First-principles data

Within r²SCAN, ScNbFe4 in F-43m is found to have a mean atomic volume of 14.1 Å3/atom.
Within r²SCAN+rVV10, PdW7Se16 in P1 is found to have a mean atomic volume of 21.0 Å3/atom.
Within r²SCAN+rVV10, InSiTe3 in R-3 is found to have a mean atomic volume of 31.3 Å3/atom.
Within r²SCAN, La6Rh3Pt in P21/m is found to have a mean atomic volume of 28.9 Å3/atom.
Within r²SCAN, Zr2NiAs2 in P63/mmc is found to have a mean atomic volume of 17.5 Å3/atom.
EuPd2Si2 in I4/mmm was studied in r²SCAN, where its mean atomic volume equals 17.8 Å3/atom.
As measured, Cs3BS3 (P21/c) has a volume of 33.02 Å³/atom (diffraction). Within HSE06, Cs3BS3 in P21/c is found to have a mean atomic volume of 34.9 Å3/atom.
As measured, Tm2S3 (P21/m) has a volume of 22.46 Å³/atom (diffraction). Tm2S3 in P21/m was studied in r²SCAN, where its mean atomic volume equals 22.1 Å3/atom.
CdIn2GeN4 in Pmn21 was studied in r²SCAN, where its mean atomic volume equals 14.3 Å3/atom.
Within r²SCAN, Ti2CoSi2 in C2/m is found to have a mean atomic volume of 13.8 Å3/atom.
Dy3Sc2Te7 in C2/m was studied in r²SCAN, where its mean atomic volume equals 30.2 Å3/atom.
Within r²SCAN, Ti24Al8C16O in P-6m2 (NM calculation) is found to have a mean atomic volume of 12.4 Å3/atom.
Within r²SCAN+rVV10, ScAsS in Pnma is found to have a mean atomic volume of 18.0 Å3/atom.
Measurements on CsK2 (P63/mmc) find a volume of 87.50 Å³/atom (diffraction). CsK2 in Fd-3m was studied in r²SCAN+rVV10, where its mean atomic volume equals 89.6 Å3/atom.
Th2Mn12P7 in P-6 was studied in r²SCAN+rVV10, where its mean atomic volume equals 14.4 Å3/atom.
Within HSE06, Ba2La2Co4O11 in Pmmm is found to have a mean atomic volume of 12.7 Å3/atom.